| Compound | Space group | System | Theory | Remark | Result | experimental value |
|---|---|---|---|---|---|---|
| S4 Sn1 Zr1 | - | ultrathin sheet | GGA-PBE | - | calculated energy gap 0.3 eV | - |
| zinc silicate phase II | - | Ga-on-Si substitution (GaSi), on 1 of 4 sublattice sites | GGA-PBEsol | - | maximum site-projected spin moment 0.104 μB | - |
| Al1 Ge2 Sb1 Te5 | P3m1 | Sn-on-Al substitution (SnAl), on 1 of 4 sublattice sites | rVV10 | doubtful | c-axis lattice parameter 17.17 Å | - |
| zinc-blende aluminum nitride (110) surface | - | 9.3 Å thick layer | GGA-PBE | - | conduction band minimum below the vacuum level 3.1 eV | AlN (phase not stated): electron affinity = 1.9 eV (clean surface, approximate) |
| Hf2 S3 Se1 | - | ultrathin sheet | r²SCAN | - | unit cell dimension a 3.674 Å; b 12.70 Å; mean distance to the closest neighbouring atom 2.554 Å; vertical height h between the lowest and highest atoms 3.305 Å; mean bond length at the Hf site for 6-fold coordination 2.573 Å | - |
| B1 La1 Rh3 | Pm-3m | - | GGA-PBEsol | doubtful | DOS within ~0.4 eV of EF 0.537 states/eV per atom | - |
| heazlewoodite (nickel subsulfide) | - | (0001) slab, 4.7 Å thick layer | r²SCAN | - | vacuum work function 5.4 eV | - |
| iron palladium | R-3m | - | SevenNet-l3i5 (machine-learned potential) | without LO-TO splitting | highest phonon wavenumber at q = 0 (without LO–TO splitting) 170 1/cm | - |
| As2 Mn1 O6 | P-31m | - | GGA-PBEsol | - | maximum site-projected spin moment 4.396 μB | - |
| Ag2 Al9 Cu1 | P4/mmm | neutral missing Al atom (VAl) (site 3 of 4), 24-atom supercell, referenced to the pure elements | GGA-PBEsol | - | formation energy 0.5 eV | - |
| Co1 Ir1 Ru1 (100) surface | Imm2 | 5.4 Å thick layer | GGA-PBE | - | DOS within ~0.2 eV of EF 1.560 states/eV per atom; spin polarization around the Fermi energy -4.52 %; maximum site-projected spin moment 1.610 μB | - |
| copper germanide | P-6m2 | Al-on-Ge substitution (AlGe), on 1 of 9 sublattice sites | PET-OMAD-S (machine-learned potential) | - | substitutional energy -0.8 eV | - |
| ZnSiN2 | P3m1 | (11-20) surface, 4.6 Å film | LDA | - | conduction band minimum below the vacuum level 4.8 eV | - |
| rhombohedral sodium niobate | R3c | - | LDA | - | unit cell dimension a 5.422 Å; c-axis lattice parameter 13.58 Å; ρ_calc 4.724 g/cc; mean bond length at the Nb site for 6-fold coordination 1.978 Å | a = 5.481, c = 13.685 Å (12 K, neutron powder diffraction); NaNbO3 (orthorhombic, Pbcm): density = 4.55 g/cm³ |
| polar orthorhombic hafnium oxide (100) surface | Pca2_1 | 5.3 Å thick layer | GGA-PBE | - | IP 7.2 eV | - |
| Al5 As2 Ga1 In6 P10 | P1 | - | PET-OMAD-S (machine-learned potential) | - | volume 23 A^3/atom | - |